According to LDA, orthorhombic ScSi2Ti3 in Fmm2 (remark: doubtful: it includes the strain energy of another functional's geometry) has a formation energy of -0.63 eV/atom.

According to PBEsol, monoclinic Cd2In3VZn in C2/m has a mean distance from the In site to its 10 nearest neighbours of 2.936 Å.

At the MACE-MPA-0 (machine-learned potential) level, rhombohedral O2PdZn in R-3m shows a volume of 12.2 Å³/atom.

According to PBEsol, monoclinic Ge6Se5Te in C2/m has a volume of 22.2 Å³/atom.

According to r2SCAN, trigonal Co2Nb3NiSi3 in P3m1 (-1% uniaxial deformation along [0001]) has a reflectance at 589 nm of 49.84 %, a refractive index at 589 nm of 4.813, an extinction coefficient at 589 nm of 2.143, a refractive index at 193 nm of 1.519 and an extinction coefficient at 193 nm of 2.587.

At the rVV10 level, Kr in P63/mmc shows a hole mass (harmonic mean over directions) of 1.756 m_e, a shear modulus (Hill average) of 2.81 GPa, a Young's modulus (Hill average) of 7.22 GPa, an elastic constant C11 of 9.65 GPa and an elastic constant C12 of 4.30 GPa.

According to r2SCAN, monoclinic CrF5Mg in C2/c (moments aligned in the same direction) has a net magnetic moment of 0.43 μB/atom.

According to SevenNet-l3i5 (machine-learned potential), tetragonal Cd2Fe3Zn in P4/mmm has an elastic constant C44 of 68.05 GPa, a Poisson's ratio (Hill average) of 0.351, a longitudinal speed of sound in a polycrystal of 4.506 km/s, a transverse speed of sound in a polycrystal of 2.161 km/s and an elastic Debye temperature of 294.3 K.

At the MACE-MPA-0 (machine-learned potential) level, Co4PdCu in Cm (remark: without LO-TO splitting) shows a highest zone-center phonon frequency of 245 cm-1.

At the HSE06 level, 4H-Ge in P6_3/mmc shows an onset of strong absorption (10 per μm) of 2.049 eV, a reflectance at 589 nm of 43.50 %, a refractive index at 589 nm of 4.806, an extinction coefficient at 589 nm of 0.559, a refractive index at 193 nm of 1.190 and an extinction coefficient at 193 nm of 2.889. When Ge (diamond, Fd-3m) is measured, the refractive index is 4 (298 K).

According to HSE06, cubic Ag2AlF6Na in Fm-3m (at p = 6 GPa) has a lattice constant a of 7.793 Å, a density of 5.329 g/cm³, a mean distance to the nearest neighbour of 2.012 Å, a shortest distance from F to its first shell of neighbours of 1.784 Å, a longest distance from F to its first shell of neighbours of 1.784 Å and a change in volume of -7.593 %.

According to SevenNet-l3i5 (machine-learned potential), tetragonal CaPb2Te3 in I4/mmm has a volume of 34.8 Å³/atom.

At the HSE06 level, tetragonal Bi4CuPd3Sr2 in P-4m2 shows a formation energy of -0.65 eV/atom.

At the HSE06+BSE level, rhombohedral Br2Sr in R-3m shows a binding energy of the lowest direct exciton of 0.622 eV, an energy of the lowest bright exciton of 4.853 eV and a refractive index at 589 nm with excitons of 1.853.

According to HSE06, Mg2SbAs3 in Cmc21 has a mean electron effective mass of 0.37 m_e.

According to r2SCAN+rVV10, rhombohedral Co2MgRhSc4 in R-3m (remark: doubtful: a missing or small moment may come from starting with too little spin, or none) has a density of states within about 0.2 eV of the Fermi level of 0.382 states/eV per atom.

At the HSE06 level, B2 MoW in Pm-3m (remark: without LO-TO splitting) shows a highest zone-center phonon frequency of 189 cm-1.

According to r2SCAN+D3(BJ), triclinic C16H11ClO in P1 has a hole mass (harmonic mean over directions) of 2.605 m_e.

At the r2SCAN+SOC level, rhombohedral AlNSeZn in R3m shows a volume of 15.6 Å³/atom.

At the r2SCAN level, orthorhombic Ca2In in Cmcm shows a formation energy of -0.36 eV/atom.

According to r2SCAN, ZnGaAlS4 in I-4 (at 2 GPa) has a volume of 20.1 Å³/atom.

At the PBEsol level, Nd2MnReSn2 in P-4m2 (at 3 GPa) (remark: doubtful) shows a net magnetic moment of 0.70 μB/atom.

At the MACE-MPA-0 (machine-learned potential) level, α-NbO2 in I4_1/a (sheared by +3.6% between the [001] and [110] axes) shows an energy relative to the unstrained cell of 3.514 meV/atom and a shear stress of 2.567 GPa.

According to r2SCAN, tetragonal GeTaY in P4/nmm has a formation energy of -0.68 eV/atom.

At the PBEsol level, tetragonal AlCu2In5P4S4 in I-42m shows a volume of 22.4 Å³/atom.

At the PBEsol level, rhombohedral As4Ga4HgS in R3m (+1.2% biaxial strain parallel to (10-10)) shows an energy relative to the unstrained cell of 2.621 meV/atom and a mean in-plane stress, positive in tension of 1.580 GPa.

At the PBEsol level, Ir2NiCuAl2 in P4mm (-2.4% uniaxial strain along [110]) shows a volume of 12.5 Å³/atom.

At the PBEsol+DMFT level, LaCoAl6 in P4/mmm shows a calculated band gap of 0.00 eV.

At the HSE06 level, LaZrPd6 in P4/mmm (+1.5% uniaxial strain along [100]) shows a density of states within about 0.2 eV of the Fermi level of 0.160 states/eV per atom.

At the PET-OMat-S (machine-learned potential) level, α-O7V2Zn2 shows a volume of 14.1 Å³/atom. When O7V2Zn2 (C2/m) is measured, the volume is 12.71 Å³/atom (diffraction).

According to PBEsol, orthorhombic CoPtSi2Zr in F222 has a volume of 14.4 Å³/atom.

At the PET-OMat-S (machine-learned potential) level, tetragonal AlAs3Ga2 in I-4m2 (+2.4% biaxial strain parallel to (001)) shows a lowest optical phonon at the zone centre (negative if imaginary) of 75.40 cm⁻¹.